First-principles data

Task: estimate the HSE06@PBE result for a sheet of 1T-SnSe2 (P-3m1) (2 layers).
Answer: ionisation energy 6.37 eV

Task: estimate the DFT-LDA result for a nanosheet of trigonal Pd3P2S8 (P-3m1, no. 164) (2 layers).
Answer: ionisation energy 6.28 eV

Q: What does r²SCAN+D3(BJ) give for a sheet of MgSn3O4 (I4mm) (2 layers) (remark: doubtful)?
A: The ionisation energy is 5.46 eV.

Task: estimate the DFT (PBEsol) result for a neutral Te vacancy (V_Te) (site 3 of 6) in a sheet of ScBiSb2Te6 (20-atom cell) (remark: doubtful).
Answer: ionisation energy 4.77 eV

Q: What does WC give for the (111) surface of diamond cubic Si (Fd-3m) (9.4 Å film, hydrogen-capped)?
A: The ionisation energy is 4.70 eV.

Task: estimate the DFT (PBE) result for a rhombohedral Ga3Al2As2Sb3(11-20) slab (R3m, no. 160) (4.3 Å film).
Answer: ionisation energy 5.08 eV

Q: What does optB88-vdW give for a nanosheet of tetragonal CuCl (P4_2/ncm, no. 138) (4 layers)?
A: The ionisation energy is 6.09 eV.

Q: What does PBE0@PBE give for the (100) surface of ZrO2 (P42/nmc) (3.6 Å film)?
A: The ionisation energy is 7.80 eV.

Task: estimate the DFT (PBE) result for a rocksalt SnSe(001) slab (12.1 Å film).
Answer: ionisation energy 4.15 eV
When SnSe (orthorhombic (GeS-type, Pnma)) is measured, the ionisation energy is 4.92 eV ((100) face, XPS secondary cut-off).

Task: estimate the r²SCAN+rVV10 result for a sheet of Ge2SSe (P21/m) (2 layers).
Answer: ionisation energy 4.91 eV
Experiment gives Ge2SSe (alloy, Pnma) an ionisation energy of 5.6 eV (XPS).

Task: estimate the DFT (PBEsol) result for a monoclinic Ga2O3(110) slab (12.0 Å film) (remark: doubtful: the cells may differ in a second way, such as a distortion that only some of them made, so their differences needn't come from the stated change).
Answer: ionisation energy 6.92 eV

Task: estimate the HSE06@PBE result for the (100) surface of BaSeS3 (P21/m) (16.3 Å film).
Answer: ionisation energy 5.26 eV

Task: estimate the DFT (PBE) result for a tetragonal CdZn2S3(100) slab (I-4m2, no. 119) (5.9 Å film).
Answer: ionisation energy 5.88 eV

Task: estimate the DFT-LDA result for a sheet of WMoO6 (Pm) (2 layers) (remark: doubtful).
Answer: ionisation energy 9.00 eV

Q: What does HSE06@PBE give for a (010) thin film of HfZrO4 (about 10 Å thick (on the ordered crystal's own axes), with Se for the outermost O)?
A: The ionisation energy is 6.97 eV.

Task: estimate the r2SCAN meta-GGA result for a trigonal In2AsSb(11-20) slab (P3m1, no. 156) (9.0 Å film).
Answer: ionisation energy 5.12 eV